Simulation summary

Hf2TiS3Se3 (P3m1), -2.4% biaxial strain in the (0001) plane by PBE+D3(BJ) → computed band gap 0.00 eV
ordered Sn$_{0.25}$Si$_{0.75}$O$_{2}$ (C2), +1.5% uniaxial strain along [010] by GGA-PBEsol → computed band gap 3.53 eV
MnCoNiPb (F$\bar{4}$3m), on the lattice of MnCoNiSn by r²SCAN → computed band gap 0.00 eV
YAl$_{3}$Ga$_{2}$N$_{6}$ (P3m1), -3.6% biaxial strain in the (0001) plane by HSE (remark: doubtful: the step to a band edge, which was taken from another method's bands, may not hold here) → computed band gap 0.83 eV
NdOI (P4/nmm) by PBE+D3(BJ) → computed band gap 0.00 eV
α-cristobalite SiO$_{2}$ (P4$_{1}$2$_{1}$2) by LDA → computed band gap 5.36 eV; vs experiment: SiO2 (amorphous, fused silica): band gap = 9.0 eV (298 K)
SnMgSeTe (P3m1) by GW (G0W0 from PBE) → computed band gap 0.54 eV
HfZrTiSe$_{6}$, 2D sheet, +1.5% biaxial strain in its plane by HSE → computed band gap 0.95 eV
SnGe$_{3}$Se$_{2}$Te$_{2}$ (Pm) by optB86b-vdW → computed band gap 0.51 eV
NaBr (P63/mmc), started as P-62m by PBE0 → computed band gap 5.36 eV; vs experiment: NaBr (NaCl structure, Fm-3m): band gap = 7.5 eV
Nb$_{2}$CAl (P6$_{3}$/mmc), on the lattice of Nb2CSn by LAK → computed band gap 0.00 eV; vs experiment: unstrained Nb2CAl (P63/mmc): band gap = 0 eV (a metal, no gap)
cubic Li3Bi (Fm-3m) by r2SCAN0 → computed band gap 1.77 eV; vs experiment: band gap = 0.7 eV (thermal gap)
Hf$_{3}$Co$_{3}$GeSi$_{2}$ (P$\bar{6}$2m), on the lattice of Ti3Co3GeSi2 by GGA-PBE → computed band gap 0.00 eV
HfSnS2Te2, sheet, +3% uniaxial strain in its plane, at right angles to a shortest lattice vector by GGA-PBEsol → computed band gap 0.00 eV
Cd$_{2}$ZnS$_{2}$Se (Imm2), -2.4% biaxial strain in the (010) plane by GGA-PBE → computed band gap 0.84 eV
tetragonal perovskite PbTiO$_{3}$ by PBE0 → computed band gap 3.95 eV
ordered Ge$_{0.75}$Si$_{0.25}$ (P$\bar{6}$m2), +3% uniaxial strain along [0001], other dimensions held by HSEsol → computed band gap 0.57 eV
Cr$_{2}$OSeCl$_{2}$ (Pmm2) by rev-vdW-DF2 → computed band gap 0.00 eV
HfW$_{2}$MoN$_{4}$ (P$\bar{3}$m1), +2.4% biaxial strain in the (11-20) plane by GGA-PBE → computed band gap 0.00 eV
In3Al4P3As4 (R3m), -1.6% uniaxial strain along [0001] by GGA-PBEsol → computed band gap 0.95 eV
rosiaite-type CaSb$_{2}$O$_{6}$, +0.75% uniaxial strain along [1-100] by HSE06@PBE → computed band gap 4.59 eV; vs experiment: unstrained CaSb2O6 (P-31m): band gap = 5.0 eV (powder, optical)
Ba$_{2}$ZrSnO$_{6}$ (P4/mmm), -2.4% biaxial strain in the (001) plane by LDA → computed band gap 2.37 eV; vs experiment: unstrained BaZr0.5Sn0.5O3 (alloy, Pm-3m): band gap = 4.2 eV (UV-vis diffuse reflectance at room temperature)
NaBiHf$_{2}$O$_{6}$ (R3), on the lattice of NaBiTi2O6 by LDA → computed band gap 2.70 eV
Al$_{3}$As$_{2}$Sb (I$\bar{4}$m2) by HSE06@PBE → computed band gap 1.82 eV